According to PET-OMat-S (machine-learned potential), Sc2InGa2N5 (R-3m) has a bulk modulus of 186 GPa.
At the LDA level, ScGa2AlO6 (Cm, #8) ((001) in-plane biaxial strain of +4.5%) shows a longest distance from Al to its first shell of neighbours of 2.090 Å and a strain normal to the (001) plane of -2.516 %.
According to PBEsol, NbMo5 (Cmmm) has a volume of 16 Å³/atom.
According to PBE, C15 erbium dialuminide has a net moment of 0.9 μB/atom. When ErAl2 (Fd-3m) is measured, the net moment is 2.57 μB/atom (in a field of 7 T along [111], at 2 K, by dc magnetometry, on a single crystal).
According to LDA, CsSrBr3 (cesium strontium bromide) (Pnma, #62) has a volume of 35 Å³/atom.
According to PBE, a 2D form of AuCl (gold(I) chloride) (biaxial strain ε_∥ = -0.5%) has a mean electron mass of 2.61 m_e.
At the PBEsol level, Zn3SSe2 (Cmcm, #63) (remark: doubtful: it includes the strain energy of another functional's geometry) shows an energy of formation of -0.5 eV/atom.
According to PBE, HoNiAs (P63/mmc, #194) has an energy of formation of -1.1 eV/atom.
According to r2SCAN, BN (boron nitride) (P-6m2, #187) (WC-type before relaxation) has a calculated band gap of 0.0 eV. As measured, BN (hexagonal, P63/mmc) has a band gap of 5.95 eV (single crystal, direct).
According to PET-OMat-S (machine-learned potential), Se (Pmma) (+1.5% biaxial strain in the (010) plane) (remark: doubtful: it relaxed to a cell whose proportions differ from the given one's by over 8%) has an energy relative to the unstrained cell of 1.380 meV/atom and a mean in-plane stress, positive in tension of 0.418 GPa.
At the HSE06@PBE level, Y5AlN6 (P31m) shows a calculated band gap of 2.7 eV.
According to PBE+D3(BJ), WNbSe4 (P-6m2) has a density of 8.036 g/cm³, a mean distance to the nearest neighbour of 2.562 Å, a lattice constant a of 3.345 Å, a lattice constant c of 12.64 Å and a mean distance from the Nb site to its 6 nearest neighbours of 2.577 Å.